GGA-PBE predicts that Mg6CdFeO8 (P4/mmm) (+0.5% biaxial strain in the (001) plane) has a largest spin moment on one atom of 3.548 μB, an energy relative to the unstrained cell of 0.155 meV/atom and a mean in-plane stress, positive in tension of 1.015 GPa.

PBE+D3(BJ) gives Li2CuO2 (Immm) a largest spin moment on one atom of 0.710 μB. Measurements on it find an ordered moment of 0.96 μB (orthorhombic Immm, for Cu, powder neutron diffraction).

revTPSS gives H4FeO2Cl2 (C2/m) a largest spin moment on one atom of 3.551 μB.

PBE0 gives Ni3SeO6 (R3, #146) a largest spin moment on one atom of 1.685 μB.